Computed values

Ti5Ru10Sn2Si3 (space group C2/m) / r²SCAN+rVV10 / volume: 14 Å³/atom
(CO2)(TeF6) (space group Cmmm), (110) face / r²SCAN+rVV10 / surface energy per unit area: 0.1 J/m2
MnN (space group Cm) / r2SCAN / incompressibility: 182 GPa; vs observed: MnN (I4/mmm): bulk modulus = 173 GPa (powder, X-ray diffraction in a diamond anvil cell)
ScInS2 (space group P6_3/mmc) / HSE06 / volume: 23 Å³/atom
Pr4Ru3Rh12Hg9B8 (space group P6mm) / r2SCAN (remark: 4f moments left out) / net magnetization: 0.0 μ_B/atom
HfTi2O6 (space group C2/m) / r²SCAN+rVV10 / incompressibility: 183 GPa
(100)-oriented Gd2Hf3 surface (space group Cmcm) / r2SCAN / work function: 2.8 eV
chalcopyrite CuInS2 / HSE06 / net magnetization: 0.0 μ_B/atom
CuW2N3 (space group P6_3/mmc) / r2SCAN / shear modulus: 111 GPa / Young's modulus of elasticity: 296 GPa
Al2SnF8 (space group P2/c) / HSE06 / calculated band gap: 6.0 eV
Hf7TeO16 (space group P1) / r2SCAN / incompressibility: 196 GPa
(101)-oriented RhIrGe2 surface (space group Pmn2_1), slab: large / r2SCAN (remark: relaxed again to an a axis 8% longer than its try's) / E_ad of H using r²SCAN: -0.55 eV
(100)-oriented Na6LiAl3Ge2O12 surface (space group Pc) / r2SCAN / surface energy per unit area: 0.9 J/m2
BaSrCuAlO3Te (space group P4/nmm) / HSE06+D3 / net magnetization: 0.0 μ_B/atom
Sc6Hf2N7 (space group P-3m1) / PBEsol / E_form: -1.9 eV per atom
CaYGaSe4 (space group Pnma), (001) surface / r²SCAN+rVV10 / surface energy per unit area: 0.7 J/m2